We ran BLYP on InAlSb2 (P-4m2) and found that its formation energy is -0.3 eV per atom.
We ran PBE+U on CoB₂SnO₆ (R3̄, rhombohedral) and found that its average volume per atom is 10 Å^3/atom.
When Ti3Ta2Ru4Cu (P4mm) is calculated with LDA, the density of electronic states g(E) within roughly 0.2 eV on either side of the Fermi level is 0.477 states/eV per atom.
When monoclinic HfO₂ (P2₁/c, monoclinic) ((001)-plane biaxial strain: +2.4%) is calculated with HSE06@PBE, the computed energy band gap is 5.8 eV. In experiments on unstrained HfO2 (monoclinic, P21/c), the band gap is 6.0 eV (approximate).
We ran GGA-PBE on ZrCo₆Tl₆ (Immm, orthorhombic) and found that its largest on-site spin moment is 1.500 μB.
When Sn₃Si₂GeO₁₂ (P1, triclinic) is calculated with GGA-PBE, the average volume per atom is 16 Å^3/atom.
We ran r2SCAN+rVV10 on MoSTe (R3m, rhombohedral) and found that its wavenumber of the lowest-lying optical phonon at the Brillouin zone centre (negative if imaginary) is 163.3 1/cm.
When LiPtF₆ (R3̄, rhombohedral) ((0001)-plane biaxial strain: +0.75%) is calculated with rSCAN, the density of electronic states g(E) within roughly 0.2 eV on either side of the Fermi level is 0.938 states/eV per atom, the elastic strain energy is -0.246 meV/atom and the average in-plane stress (σxx + σyy)/2 (tensile > 0) is 0.320 GPa.
We ran r2SCAN+rVV10 on orthorhombic GeTe ((001)-plane biaxial strain: +2%) and found that its longest Te–neighbour distance in the first coordination sphere is 3.328 Å and its relative change in the (001) interplanar spacing is -0.593 %.
We ran r²SCAN on TiSi (Cmmm, orthorhombic) ((001)-plane biaxial strain: +3%) and found that its wavenumber of the lowest-lying optical phonon at the Brillouin zone centre (negative if imaginary) is 132.4 1/cm.
When In₂PAs (Cm, monoclinic) is calculated with PW91, the average volume per atom is 28 Å^3/atom.
When Pb₂ZrTiO₆ (Imm2, orthorhombic) is calculated with PBEsol+U, the CBM effective mass is 0.31 m₀.
We ran GGA-PBE on SiGe (Pmm2) (+1.6% biaxial strain in the (001) plane) and found that its computed energy band gap is 0.3 eV. As measured, Si0.5Ge0.5 (alloy, amorphous) has an optical gap of 1.43 eV (film, hydrogenated a-Si,Ge:H, about 50 at.% Ge, magnetron sputtered, Tauc plot).
When Cd3ZnS4 (P3m1) (-2.4% biaxial strain in the (0001) plane) is calculated with LDA, the relative change in the (0001) interplanar spacing is 2.046 %.
When Cs₂PbGeI₆ (P4/mmm, tetragonal) (at p = 3 GPa) is calculated with HSE, the computed direct gap Eg,dir is 0.914 eV.
We ran GGA-PBEsol on ZnGaAlO₄ (Imma, orthorhombic) ((001)-plane biaxial strain: +1%) and found that its computed energy band gap is 3.1 eV.
When hcp Mg (P6₃/mmc, hexagonal) ((0001)-plane biaxial strain: +2%) is calculated with EAM (force field), the average volume per atom is 23 Å^3/atom. As measured, unstrained Mg (P63/mmc) has a volume of 23.24 Å³/atom (diffraction).
When GaAl₂B₂N₅ (Cm, monoclinic) is calculated with GGA-PBEsol, the unit-cell edge length a is 14.96 Å, the b-axis length is 2.873 Å, the lattice parameter c is 4.183 Å, the density ρ is 4.141 g cm⁻³, the average nearest-neighbor distance is 1.687 Å and the lattice parameter β (conventional cell) is 106.2 deg.
When AlPO₄ (P2₁, monoclinic) is calculated with GGA-PBE, the structural energy difference relative to the I4̄ form is 2.79 meV/atom.
We ran r²SCAN on Pb₁₀S₉Se (C2/m, monoclinic) (+4.5% strain along the [001] axis, no transverse cell relaxation) (remark: doubtful: the cells may differ in a second way, such as a distortion that only some of them made, so their differences needn't come from the stated change) and found that its elastic strain energy is 12.55 meV/atom and its σ (uniaxial, tension positive) is 2.776 GPa.
We ran MACE-MPA-0 (machine-learned potential) on Pt3P2Se2 (I213) and found that its compression modulus is 73 GPa.
We ran HSE on a nanosheet of Hf₂TiS₃Se₃ (constrained to the Hf₂ZrS₃Se₃ lattice) and found that its computed energy band gap is 1.3 eV.
We ran GGA-PBE on Na8VBi4 (Fd-3m) and found that its unit-cell edge length a is 14.94 Å.
We ran GGA-PBEsol on CrTiSiN (R3m, rhombohedral) ((0001)-plane biaxial strain: +2%) and found that its unit-cell edge length a is 2.959 Å, its lattice parameter c is 18.38 Å, its density ρ is 5.073 g cm⁻³, its average nearest-neighbor distance is 2.134 Å, its minimum first-shell coordination distance d_min of Cr is 1.948 Å and its longest Cr–neighbour distance in the first coordination sphere is 1.948 Å.